BaAuZn$_2$Sn (I4mm) / WC / calculated bandgap energy 0.0 eV
B2 NiMn (Pm-3m), +3% uniaxial strain along [001] / r2SCAN / calculated bandgap energy 0.0 eV [expt.: unstrained NiMn (L1_0, P4/mmm): band gap = 0 eV (a metal, no gap)]
Na$_2$YScS$_4$ (P$\bar{3}$m1) / r2SCAN / calculated bandgap energy 2.3 eV
trigonal NaRuF6 (P312) / LDA / calculated bandgap energy 0.8 eV
Ag$_3$CuIn$_2$ (Pm) / r2SCAN / calculated bandgap energy 0.0 eV
InSn (P4/mmm), P = 2 GPa / PBEsol / calculated bandgap energy 0.0 eV [expt.: InSn (phase not stated) at ambient pressure: band gap = 0 eV (a metal, no gap)]
NaCeS2 (R-3m) / PBEsol+SOC / calculated bandgap energy 0.0 eV
NiAs-type BeS / HSE06+D3(BJ) / calculated bandgap energy 2.3 eV [expt.: BeS (F-43m): band gap = 5.5 eV]
TaGeSb (P4/nmm) / r2SCAN / calculated bandgap energy 0.0 eV
C3Si5 (R3m) / PBEsol / calculated bandgap energy 0.0 eV
Mg$_6$CdO$_7$ (R$\bar{3}$m) / PBEsol / calculated bandgap energy 2.5 eV
BaMgCdSb2 (F222) / HSEsol / calculated bandgap energy 0.3 eV
K3RbGe2As4 (Cm) / DD-r2SCANH / calculated bandgap energy 2.0 eV
ZrRuAl$_2$ (Cmcm) / HSE06 / calculated bandgap energy 0.0 eV
ZnInAlSe$_3$S (P1) / r2SCAN / calculated bandgap energy 2.1 eV
Pd$_7$Ni (Fm$\bar{3}$m) / PBEsol+DMFT / calculated bandgap energy 0.0 eV
CdSiN$_2$ (I$\bar{4}$2d) / HSE06 / calculated bandgap energy 3.1 eV
YPdAu$_4$ (R3m) / HSE06 / calculated bandgap energy 0.0 eV
NaYS2 (R-3m) / HSE06 / calculated bandgap energy 3.3 eV [expt.: NaYS2 (R-3m): optical gap = 4.01 eV (at room temperature, from photoluminescence excitation spectra, on an Eu-doped single crystal)]
Cs2BaCl2Br2 (I4/mmm) / r2SCAN / calculated bandgap energy 4.9 eV
rutile TiO2 (P42/mnm) / HISS / calculated bandgap energy 4.1 eV [expt.: band gap = 3.0 eV (rutile)]
delafossite LaCuO$_2$, +2.4% (0001) biaxial strain, out-of-plane dimension fixed / DD-r2SCANH / calculated bandgap energy 4.5 eV
TaAu$_2$Al (P6$_3$/mmc) / WC+SOC / calculated bandgap energy 0.0 eV
ScLa (P4/nmm) / HSE06 / calculated bandgap energy 0.0 eV